When Cs2LiLaCl6 in P4/mmm is calculated with PET-MAD-S 1.6 (machine-learned potential), the volume is 31.5 Å³ per atom.
When PbTiO2Te in No. 107 is calculated with PBEsol, the volume is 17.2 Å³ per atom.
When α-Sr2CrO4 in No. 139 is calculated with PBE, the volume is 13.2 Å³ per atom. Experiment gives Sr2CrO4 (Pna21) a volume of 14.80 Å³/atom (diffraction).
We ran MACE-MPA-0 (machine-learned potential) on W2MoN3 in No. 155 (R32 order with 67% unlike pairs) and found that its volume is 9.8 Å³ per atom.
When ReSb4 in P-1 is calculated with PET-OMat-S (machine-learned potential), the volume is 27.1 Å³ per atom.
When Hf2NbTiO8 in No. 111 (+0.8% uniaxial strain along [001]) is calculated with MACE-MPA-0 (machine-learned potential), the volume is 10.9 Å³ per atom.
We ran MACE-MPA-0 (machine-learned potential) on Cr6RuIrN2 in No. 123 and found that its volume is 10.8 Å³ per atom.
We ran PET-MAD-S 1.6 (machine-learned potential) on ordered Hg0.2Zn0.8S0.6Se0.4 in No. 8 (+2% biaxial strain in the (0001) plane) and found that its volume is 22.6 Å³ per atom.
When GaAlSb2 in P3m1 (-1.5% uniaxial strain along [11-20]) is calculated with PET-MAD-S 1.6 (machine-learned potential), the volume is 29.0 Å³ per atom.
When TiVO3 in No. 148 is calculated with PBE, the volume is 10.4 Å³ per atom.
When ordered Ge0.5Si0.5C in No. 187 is calculated with r²SCAN+rVV10, the volume is 15.2 Å³ per atom.
When TaCo in No. 187 is calculated with EAM (force field), the volume is 13.9 Å³ per atom.
We ran PET-OMat-S (machine-learned potential) on Ba2YInSe5 in No. 36 and found that its volume is 31.1 Å³ per atom. Measurements on Ba2YInSe5 (Cmc21) find a volume of 29.37 Å³/atom (153 K, diffraction).
When zinc-blende AlP in F-43m is calculated with PET-OMAD-S (machine-learned potential), the volume is 20.5 Å³ per atom.
We ran PET-OMAD-S (machine-learned potential) on Si7Ge3Sn4 in No. 160 (+2% biaxial strain in the (10-10) plane) and found that its volume is 24.8 Å³ per atom.
When BaPtSi3 in I4mm (-1.5% uniaxial strain along [001]) is calculated with PBEsol, the volume is 19.1 Å³ per atom.
When HfWSi in No. 216 is calculated with r²SCAN, the volume is 19.4 Å³ per atom.
When rutile (titanium(IV) oxide) is calculated with LDA, the volume is 10.1 Å³ per atom. Experiment gives TiO2 (P42/mnm) a volume of 10.41 Å³/atom (diffraction).
When CrFeCo4Ge2 in No. 166 (-1% biaxial strain in the (0001) plane) is calculated with PET-OMat-S (machine-learned potential), the volume is 11.7 Å³ per atom.
We ran r²SCAN on LiAgAuSn in F-43m and found that its volume is 18.0 Å³ per atom.
When ordered Zr0.5Ti0.5CoSb in No. 115 is calculated with PET-OMat-S+D3(BJ) (machine-learned potential), the volume is 17.4 Å³ per atom.
We ran r²SCAN on fluorite-type cobalt disilicide in No. 225 and found that its volume is 12.5 Å³ per atom. Experiment gives CoSi2 (Fm-3m) a volume of 12.87 Å³/atom (diffraction).
We ran PET-MAD-S 1.6+D3(BJ) (machine-learned potential) on Ga3AlSbPAs2 in Pm (+0.75% biaxial strain in the (001) plane) and found that its volume is 23.4 Å³ per atom.
We ran PBE on Ba2MnHgS4 in P4/mmm (spins ferromagnetic) and found that its volume is 30.1 Å³ per atom.
When ordered In0.5Ga0.5S in No. 23 is calculated with LDA, the volume is 21.2 Å³ per atom.
When Sn3PtS8 in No. 166 is calculated with PBEsol, the volume is 22.5 Å³ per atom.
We ran RPBE on AgO (argentic oxide) in No. 131 and found that its volume is 15.8 Å³ per atom. Measurements on AgO (C2/c) find a volume of 13.33 Å³/atom (diffraction).
When Ru4Ge3C in No. 146 (+1% uniaxial strain along [0001]) is calculated with PET-OMat-S (machine-learned potential), the volume is 13.8 Å³ per atom.
We ran PW91 on rock-salt scandium(III) nitride and found that its volume is 11.5 Å³ per atom. Experimentally, it has a volume of 11.39 Å³/atom (diffraction).
When ZrCr3N4 in No. 65 (at 9 GPa) is calculated with CHGNet 0.3.0 (machine-learned potential), the volume is 9.1 Å³ per atom.
We ran PET-OMat-S (machine-learned potential) on Nb3VC2N2 in No. 8 (+2% uniaxial strain along [001]) and found that its volume is 10.9 Å³ per atom.
When rutile hafnium(IV) oxide in No. 136 is calculated with MACE-MPA-0+D3(BJ) (machine-learned potential), the volume is 12.6 Å³ per atom. Experiment gives HfO2 (P21/c) a volume of 11.53 Å³/atom (diffraction).